DFT results

1. Li3Co2NiO6 (C2/m), -0.8% biaxial strain in the (001) plane: GGA-PBEsol calculated electronic band gap 0.00 eV
2. rhombohedral MgGeO$_3$ (R3m, No. 160): GGA-PBE (remark: doubtful) mean density of states in a window of roughly ±0.2 eV centred on E$_F$ 0.075 states/eV per atom
3. rhombohedral SnCuF$_6$ (R$\bar{3}$, No. 148), ε_[0001] = -1%, uniaxial: GGA-PBEsol unit cell dimension a 5.215 Å, unit cell dimension c 13.72 Å, ρ 4.566 g/cm^3, average nearest-neighbor distance ⟨d$_{NN}$⟩ 1.992 Å, minimum first-shell coordination distance d$_{min}$ of Sn 1.991 Å, largest Sn–ligand distance in the first coordination shell 1.991 Å; vs expt.: unstrained SnCuF6 (R-3): a = 5.13, c = 13.82 Å (diffraction)
4. tetragonal YSc$_4$N$_5$ (I4/mmm, No. 139): PET-OMAD-S (machine-learned potential) single-crystal elastic constant C44 150.0 GPa, VRH Poisson's ratio 0.185, longitudinal wave speed c$_L$ in a polycrystal 9.114 km/s, shear sound speed (polycrystalline) 5.668 km/s, elastic Debye temperature θ$_D$ 816.1 K
5. trigonal ScIn$_5$N$_6$ (P31m, No. 157): GGA-PBEsol (remark: doubtful) hole effective mass (harmonic mean over directions) 0.354 mₑ
6. orthorhombic NiPdSi$_2$ (Pmn2$_1$, No. 31), uniaxial strain ∥ [001]: +1%, transverse dimensions constant: GGA-PBEsol average nearest-neighbor distance ⟨d$_{NN}$⟩ 2.339 Å, minimum first-shell coordination distance d$_{min}$ of Pd 2.335 Å, largest Pd–ligand distance in the first coordination shell 2.802 Å
7. orthorhombic MnSiN$_2$ (Pna2$_1$, No. 33), +2.4% isotropic strain within the (001) plane: GGA-PBEsol maximum atom-resolved spin moment 3.575 μB, avg. in-plane stress (+ = tension) 6.914 GPa
8. cassiterite (SnO$_2$), +2.4% equibiaxial strain in (110), other strain components zero: GGA-PBE average nearest-neighbor distance ⟨d$_{NN}$⟩ 2.117 Å, minimum first-shell coordination distance d$_{min}$ of O 2.105 Å, largest O–ligand distance in the first coordination shell 2.153 Å
9. rhombohedral TiCdO$_3$ (R3c, No. 161): GGA-PBEsol bulk modulus B$_0$ 149 GPa; vs expt.: TiCdO3 (phase not stated): bulk modulus = 214 GPa
10. CuAu-type In$_{0.5}$Ga$_{0.5}$As, +1.6% equibiaxial strain in (001), other strain components zero: GGA-PBEsol strain energy per atom 5.136 meV atom⁻¹, avg. in-plane stress (+ = tension) 2.033 GPa
11. TiSiO4 (Cmmm), -1.5% uniaxial strain along [100]: GGA-PBE (remark: doubtful) one-third of the trace of the high-frequency dielectric tensor 5.727
12. stishovite (SiO$_2$) (P4$_2$/mnm, No. 136): r²SCAN total energy with respect to the I$\bar{4}$2d structure 140.8 meV atom⁻¹